Computed values

- Ca$_{9}$Sc$_{2}$O$_{12}$ [C2/m]: HSE06 hybrid DFT volume 13.7 Å³ per atom
- HfGaSb [P4/nmm]: r2SCAN+rVV10 volume 21.0 Å³ per atom
- LuIr$_{3}$Sn$_{2}$ [Imma]: r2SCAN meta-GGA volume 19.6 Å³ per atom
- LaCd$_{3}$PSe$_{3}$ [R3m]: r2SCAN+rVV10 volume 28.0 Å³ per atom
- Ag$_{39}$Te$_{4}$ [P-42m]: r2SCAN+rVV10 volume 19.0 Å³ per atom
- RaSmCdPSe2 [Cmcm]: r2SCAN+rVV10 volume 28.3 Å³ per atom
- InHf$_{2}$GeTe$_{2}$ [P6$_{3}$/mmc]: r2SCAN+rVV10 volume 28.0 Å³ per atom
- PbTi$_{2}$O$_{6}$ [C2/m]: HSE06 hybrid DFT volume 11.9 Å³ per atom
- Na$_{3}$CuCdMo$_{3}$O$_{12}$ [Ia-3]: r2SCAN meta-GGA volume 13.6 Å³ per atom
- Na$_{2}$CdGeO$_{4}$ [Pc]: r2SCAN meta-GGA volume 14.5 Å³ per atom
- SnHPO3 [Cc]: r2SCAN+rVV10 volume 14.0 Å³ per atom [measured: volume = 14.62 Å³/atom (295 K, diffraction)]
- Ba$_{3}$Ti$_{2}$O$_{7}$ [I4/mmm], ISPIN = 1: r2SCAN meta-GGA volume 14.3 Å³ per atom
- Cd$_{2}$GeS$_{4}$ [Fd-3m]: r2SCAN meta-GGA volume 21.5 Å³ per atom
- Y4ON [P21/m]: revTPSS volume 19.8 Å³ per atom
- Bi$_{7}$Ge$_{6}$SbO$_{24}$ [R3]: HSE06 hybrid DFT volume 15.7 Å³ per atom
- RbY7Te20 [Cmcm]: DFT (PBEsol) volume 32.5 Å³ per atom
- NaCaNd$_{3}$GeS$_{4}$ [Cm]: r2SCAN meta-GGA volume 24.9 Å³ per atom
- rubidium tellurite [P2$_{1}$/c]: r2SCAN+rVV10 volume 21.4 Å³ per atom [measured: Rb2TeO3 (C2/m): volume = 22.73 Å³/atom (diffraction)]
- Sc$_{3}$Ti$_{6}$C$_{8}$ [P-31m]: r2SCAN meta-GGA volume 11.6 Å³ per atom
- Bi$_{8}$O$_{13}$ [P1]: r2SCAN meta-GGA volume 16.7 Å³ per atom
- CaBe2Ge2-type PrNi$_{2}$As$_{2}$: r2SCAN meta-GGA volume 16.7 Å³ per atom
- Hf$_{4}$Zr$_{2}$SiN$_{8}$ [I4/mmm]: r2SCAN meta-GGA volume 11.9 Å³ per atom
- X2 phase yttrium orthosilicate: r2SCAN meta-GGA volume 13.4 Å³ per atom [measured: volume = 13.83 Å³/atom (diffraction)]
- GaSCl [P-3m1]: optB86b-vdW volume 23.8 Å³ per atom